orthorhombic Co₂Ge (dicobalt germanide) (space group Pnma, #62) (-1.5% uniaxial strain along [100]) was studied in PBE, where its mean atomic volume equals 11.5 Å³ per atom.

Within PBEsol, monoclinic N₃TiZr₂ (space group P2/m, #10) is found to have a mean atomic volume of 11.1 Å³ per atom.

Within PBEsol, rhombohedral Sb₂Se₂SnTe₂ (space group R3̄m, #166) (+0.8% biaxial strain in the (0001) plane) is found to have a density of electronic states g(E) within roughly 0.2 eV on either side of the Fermi level of 0.252 states/eV per atom, an elastic strain energy of 0.720 meV/atom and a mean biaxial stress (tension positive) of 0.473 GPa.

Within PBEsol, a 2D form of GaInTe₂ is found to have a nearest-neighbor distance averaged over all atoms of 2.678 Å, a vertical distance between the top and bottom atoms of 5.286 Å, a lattice parameter a of 4.164 Å and a mean Te-site bond distance (CN = 3) of 2.755 Å.

rhombohedral Co₄MgS₆ (space group R3̄, #148) was studied in PBE (remark: doubtful: it includes the strain energy of another functional's geometry), where its ΔE_f equals -0.39 eV atom⁻¹.

Within r2SCAN, monoclinic NbO₆RuTa (space group C2/m, #12) (remark: doubtful: it includes the strain energy of another functional's geometry) is found to have a ΔE_f of -2.36 eV atom⁻¹.

Within PBE+U, monoclinic Mn₉Ni₃O₁₆ (space group C2, #5) is found to have a ΔE_f of -1.83 eV atom⁻¹.

Within PBE, tetragonal GeO₈SiSn₂ (space group I4̄, #82) is found to have an electron band mass of 0.23 mₑ.

Within LDA, tetragonal BaCu₃Ga₄ (space group P4/mmm, #123) (remark: doubtful: it includes the strain energy of another functional's geometry) is found to have a ΔE_f of -0.17 eV atom⁻¹.

Within r2SCAN, monoclinic N₆Nb₄TaZr (space group C2/m, #12) is found to have a shortest bond length from Nb to its first coordination sphere of 2.176 Å and a maximum first-shell bond length around niobium of 2.387 Å.

Within PBE+U, monoclinic Al₇Bi₄FeO₁₈ (space group P2, #3) is found to have a magnetic moment per atom of 0.17 μB per atom.

TiO2 (space group Fd-3m) was studied in HSE06, where its computed band gap E_g equals 4.81 eV. When TiO2 (phase not stated) is measured, the band gap is 3.0 eV (298 K).

tetragonal HfZrO₄ (HZO) (space group I4₁/a, #88) (+0.8% uniaxial strain along [001]) was studied in PBE, where its electron band mass equals 0.88 mₑ.

Within PBEsol, rhombohedral Co₃GeIrSi₃ (space group R3, #146) (at 10 GPa) is found to have a lattice parameter a of 6.291 Å, a length of lattice vector c of 7.827 Å, a calculated density of 9.764 g/cm3, a nearest-neighbor distance averaged over all atoms of 2.326 Å, a shortest bond length from Co to its first coordination sphere of 2.316 Å and a maximum first-shell bond length around cobalt of 2.786 Å.

hexagonal Al₃N₈Sc₅ (space group P6̄m2, #187) (P-6m2 order with 25% unlike pairs) was studied in LDA (remark: doubtful: it includes the strain energy of another functional's geometry), where its ΔE_f equals -1.89 eV atom⁻¹.

orthorhombic ReS₈W₃ (space group Pmm2, #25) (+2.4% uniaxial strain along [001], other dimensions held) was studied in GFN1-xTB (tight binding) (remark: doubtful: it relaxed to a cell whose proportions differ from the given one's by over 8%), where its density of electronic states g(E) within roughly 0.4 eV on either side of the Fermi level equals 0.209 states/eV per atom, its elastic strain energy equals 4.377 meV/atom and its σ (uniaxial, tension positive) equals 3.449 GPa.

2H-WSe2 (space group P63/mmc) (-1.5% uniaxial strain along [0001]) was studied in PBE+D3(BJ), where its mean atomic volume equals 19.6 Å³ per atom. When unstrained WSe2 (P63/mmc) is measured, the volume is 20.15 Å³/atom (diffraction).

Within LDA, trigonal S₂SeSn₂Te (space group P3m1, #156) is found to have a density of electronic states g(E) within roughly 0.2 eV on either side of the Fermi level of 0.250 states/eV per atom.

Within PBEsol, cubic AuF₆K₂W (space group Fm3̄m, #225) is found to have a mean atomic volume of 23.9 Å³ per atom.

Within rev-vdW-DF2, hexagonal MoTe₄W (space group P6̄m2, #187) (+2% biaxial strain in the (0001) plane) is found to have a mean atomic volume of 26.2 Å³ per atom.

tetragonal MnO₈Rb₂V₂ (space group P4bm, #100) was studied in PBE+U, where its ΔE_f equals -2.21 eV atom⁻¹.

Within HSE06, monoclinic Cu₃O₄Ti (space group P2/m, #10) (at 4.5 GPa) is found to have a maximum local spin moment of 0.725 Bohr magnetons.

Within GFN1-xTB (tight binding), Co3Ni2Si10 (space group Immm) is found to have a mean atomic volume of 14.0 Å³ per atom.

Within PBE+D3, orthorhombic CdO₂Pb (space group Pmma, #51) (remark: doubtful) is found to have a density of electronic states g(E) within roughly 0.2 eV on either side of the Fermi level of 0.060 states/eV per atom.

monoclinic MgO₃Zn₂ (space group C2/m, #12) (-1.5% biaxial strain in the (001) plane) was studied in PBEsol, where its mean atomic volume equals 9.4 Å³ per atom.

orthorhombic AlBN₂ (space group Pmmn, #59) was studied in r2SCAN (remark: doubtful: it includes the strain energy of another functional's geometry), where its ΔE_f equals -1.03 eV atom⁻¹.

NiPt (space group P-6m2) (on the lattice of NiAg) was studied in LDA, where its nearest-neighbor distance averaged over all atoms equals 2.643 Å and its mean Pt-site bond distance (CN = 12) equals 2.650 Å.

Within PBE, ZrNbNi2Ge2 (space group Pm) is found to have a lattice parameter a of 6.470 Å, a b-axis lattice constant of 3.816 Å, a length of lattice vector c of 11.03 Å and a conventional unit-cell parameter β of 90.40 °.

Within PBEsol, NaLuO2 (space group R-3m) is found to have an electron band mass of 0.36 mₑ.

Within r2SCAN+D3(BJ)-ATM, delta-gallium selenide is found to have a computed direct band gap of 1.493 eV. When GaSe (P63mc) is measured, the band gap is 2.3 eV (film, 3 layers, 77 K, scanning tunnelling spectroscopy).

InGa2AlO6 (space group R3) was studied in MACE-MPA-0+D3(BJ) (machine-learned potential), where its mean atomic volume equals 10.2 Å³ per atom.

Within r2SCAN, orthorhombic CoNi₃Si₂ (space group Pmc2₁, #26) (+1.5% shear strain between [100] and [010]) is found to have a density of electronic states g(E) within roughly 0.4 eV on either side of the Fermi level of 0.493 states/eV per atom, an elastic strain energy of 0.760 meV/atom and a shear stress σ_s of 1.410 GPa.